Computed values

At the PBEsol level, Ta3Ru2Al (P4/mmm) shows a room-temperature resistivity of 46.8 μΩ cm.
At the LDA level, Cs4Cl3F (Pm-3m) shows a formation energy of -2.27 eV/atom.
According to PBEsol, Ag has a D(E) averaged from about 0.2 eV below to about 0.2 eV above EF of 0.263 states/eV per atom, an average vF of 14.17 10⁵ m/s, an intraband plasma frequency ωp (isotropic average) of 9.213 eV and an orientation-averaged ρλ product of 8.325 10⁻¹⁶ Ω m². Measurements on it find a plasma energy of 9.2 eV (Drude fit with constant interband permittivity).
According to PBEsol, WRu2Al (Fm-3m) (remark: without LO-TO splitting) has a maximum zone-center phonon frequency (no LO-TO splitting) of 315 cm⁻¹.
According to GFN1-xTB (tight binding), cubic BAs (+3% uniaxial strain parallel to [111]) has an effective mass of electrons of 0.36 m_0.
According to PBEsol, AuCu3-type YIn3 (Pm-3m) (at 6 GPa) has an a of 4.448 angstrom, a calculated density of 8.176 g/cm^3, a mean nearest-neighbor separation of 3.145 angstrom, a smallest first-neighbour distance of indium of 3.145 angstrom, a distance from indium to the furthest atom in its first coordination sphere of 3.145 angstrom and a relative volume variation of -7.510 %. Experiment gives YIn3 (Pm-3m) at ambient pressure a = 4.592 Å (experimental value quoted from Havinga et al. 1970).
At the HSE06@PBE level, O3-NaRhO2 (R-3m) shows a theoretical Eg of 3.05 eV. Experimentally, NaRhO2 (R-3m) has a band gap of 1.8 eV (298 K, UV-vis diffuse reflectance).
According to GW (G0W0 from PBE), ordered In0.5Ga0.5P (P3m1) (+2.4% uniaxial strain parallel to [0001]) has a theoretical lowest direct bandgap of 1.261 eV. When unstrained In0.5Ga0.5P (alloy, F-43m) is measured, the band gap is 1.9 eV (298 K, direct, random alloy (disordered Ga/In)).